Calculated properties

## cubic calcium manganite, at 2.5 gigapascals
DFT-LDA results
maximum site-projected spin moment: 2.102 Bohr magnetons
lab value: CaMnO3 (perovskite, Pnma) at ambient pressure: ordered moment 2.6 μB (for Mn, neutron diffraction)

## lead iron tantalate (#225), [111] axis strained uniaxially by +2%
vdW-DF-C09 results
remark: not the ground state
maximum site-projected spin moment: 3.971 Bohr magnetons
lab value: unstrained Pb2FeTaO6 (alloy, R3m): ordered moment 3.08 μB (for Fe, 10 K, neutron powder diffraction)

## cuprous chromite (#12)
LDA+U results
maximum site-projected spin moment: 2.719 Bohr magnetons
lab value: CuCrO2 (R-3m): ordered moment 2.8 μB (for Cr, give or take 0.2, the largest moment of an elliptical helix, at 5 K, by neutron diffraction, on a single crystal)

## LiCrPBr (P3m1)
rSCAN results
maximum site-projected spin moment: 2.995 Bohr magnetons